| formula | space group | experiment | method | shear modulus [GPa] | Young's modulus of elasticity [GPa] |
|---|---|---|---|---|---|
| orthorhombic Co₄Cr₂O₉ | No. 60 | - | r²SCAN | 153 | 386 |
| orthorhombic ruthenium diboride | - | Young's modulus 366 GPa (polycrystal, nanoindentation) | r²SCAN | 181 | 451 |
| rhombohedral V₂Al₂C | No. 166 | - | r²SCAN | 106 | 261 |
| tetragonal Al₂TeS₄ | No. 87 | - | r²SCAN | 23 | 52 |
| hexagonal KTaSeS | No. 186 | - | r2SCAN+rVV10 | 50 | 124 |
| rhombohedral ThFeCo₃Sn₃Sb₉ | No. 146 | - | r2SCAN+rVV10 | 67 | 164 |
| orthorhombic Cu₂O₃ (dicopper trioxide) | No. 43 | - | r²SCAN | 56 | 144 |
| cubic Cd₂Ni₃TeO₈ | No. 212 | - | r2SCAN+U | 41 | 114 |
| rhombohedral Rh₂Sn₃S₃ | No. 148 | - | r2SCAN+rVV10 | 60 | 152 |
| Mn5Sc2S8 | I4/mmm | - | r²SCAN | 48 | 121 |
| MnAlF6 | P-1 | - | r2SCAN+U | 44 | 95 |
| monoclinic HfMoO₄ | No. 12 | - | r2SCAN+U | 101 | 264 |
| Sr2Ga | Pnma | - | r²SCAN | 11 | 29 |
| orthorhombic Ra₄Pb₃Sn | No. 25 | - | r²SCAN | 14 | 35 |
| orthorhombic TlAlO₃ | No. 62 | - | r²SCAN | 103 | 265 |
| Pr2CoTiO6 | P21/c | - | r2SCAN+U | 75 | 196 |
| monoclinic Pr₂Si₂O₇ (praseodymium disilicate) | No. 14 | - | r²SCAN | 40 | 105 |
| triclinic Bi₂O(SeO₄)₂ | No. 2 | - | r²SCAN | 22 | 54 |
| hexagonal YGaC₃ | No. 191 | - | r²SCAN | 103 | 249 |
| α1-Cr2P2O7 | C2/c | - | r2SCAN+U | 42 | 111 |
| CaFeF5 | P21/c | - | r2SCAN+U | 29 | 74 |
| monoclinic KSbS₂ | No. 15 | - | r2SCAN+rVV10 | 9 | 24 |
| tetragonal MgGeN₂ (magnesium germanium nitride) | No. 115 | - | r2SCAN+rVV10 | 87 | 224 |
| rhombohedral ScAlCO | No. 166 | - | r2SCAN+rVV10 | 131 | 318 |